DFT results

optB88-vdW run on Mg4PbSiO8 (space group F-43m) finished: lowest optical phonon at the zone centre (negative if imaginary) = 121.3 cm⁻¹
GFN1-xTB (tight binding) run on GeSi3C4 (space group Cm) finished: hole mass (harmonic mean over directions) = 1.008 m_e
PW91 run on FeNiO2 (space group Fd-3m) (remark: not the ground state) finished: density of states within about 0.4 eV of the Fermi level = 1.441 states/eV per atom, spin polarisation near the Fermi level = -38.47 %, largest spin moment on one atom = 3.322 μB
PBE run on In3NPAs (space group P3m1), +1.5% isotropic strain within the (0001) plane finished: density of states within about 0.2 eV of the Fermi level = 0.113 states/eV per atom, energy relative to the unstrained cell = 3.586 meV/atom, mean in-plane stress, positive in tension = 1.643 GPa
HSE06@PBE run on 1T-HfS2 (space group P-3m1), -0.8% isotropic strain within the (0001) plane finished: calculated smallest direct gap = 2.745 eV
PW91 run on SrLu2SnO6 (space group R32) (remark: doubtful: it includes the strain energy of another functional's geometry) finished: energy of formation = -2.7 eV/atom
MACE-MPA-0 (machine-learned potential) run on PdPt3 (space group R-3m) finished: energy of formation = 0.0 eV/atom
r2SCAN run on V2N (space group R-3m) finished: density = 6.096 g/cm³, mean distance to the nearest neighbour = 1.992 Å, lattice constant a = 2.838 Å, lattice constant c = 13.58 Å, mean distance from the V site to its 3 nearest neighbours = 1.992 Å; vs experimental value: V2N (P-31m): density 5.99 g/cm³
PET-OMAD-S (machine-learned potential) run on Sr2ZrTiO6 (space group I4/m) finished: volume = 13 Å³/atom
LDA run on ScTiN2 (space group P4/mmm), at 10 GPa finished: volume = 10 Å³/atom
PBE+U run on Ba3B2Mn3O12 (space group P-62m) finished: net moment = 0.5 μB/atom
SevenNet-l3i5 (machine-learned potential) run on TiTaGeSi3 (space group C2) finished: energy of formation = -0.5 eV/atom
r2SCAN run on Ga2TeSe, sheet, uniaxial strain of +2% in the sheet plane, transverse to the shortest primitive vector (remark: doubtful) finished: ionization energy = 5.8 eV
PBEsol run on Cd2SeSO6 (space group Pm) finished: hole mass (harmonic mean over directions) = 1.253 m_e
PET-MAD-S 1.6 (machine-learned potential) run on Ba2TiSnO6 (space group Amm2), uniaxially strained by +0.8% along [001] finished: energy relative to the unstrained cell = 0.539 meV/atom, uniaxial stress, positive in tension = 1.605 GPa
WC run on Fe3PdPt3Ni5 (space group Pmmm) finished: net moment = 1.1 μB/atom
PET-OMat-S (machine-learned potential) run on MoRuSi (space group F-43m) (remark: without LO-TO splitting) finished: top optical phonon = 305 cm-1
PBEsol run on ilmenite-type ZnSnO3 (space group R-3) finished: calculated band gap = 1.4 eV; vs experimental value: band gap 3.7 eV (powder, optical absorption)
HSE06@PBE run on alpha-Ge3N4, +1% isotropic strain within the (0001) plane finished: calculated smallest direct gap = 3.779 eV
PBEsol run on Al4P2AsSb (space group Pmm2), uniaxially strained by +2% along [010] finished: lattice constant a = 4.024 Å, lattice constant b = 8.221 Å, lattice constant c = 5.623 Å, density = 3.272 g/cm³, mean distance to the nearest neighbour = 2.440 Å, shortest distance from Al to its first shell of neighbours = 2.406 Å
CHGNet 0.3.0 (machine-learned potential) run on cubic CsPbBr3 finished: volume = 44 Å³/atom; vs experimental value: volume 40.45 Å³/atom (diffraction)
SevenNet-l3i5 (machine-learned potential) run on SbTaO4 (space group Pmn2_1) finished: energy of formation = -2.0 eV/atom
PBE+U run on GeSc2TiO6 (space group R3), +2% isotropic strain within the (0001) plane finished: calculated band gap = 1.9 eV
PBEsol run on Pb2ZrTiO6 (space group P4/mmm) (remark: doubtful) finished: mean electron mass = 0.74 m_e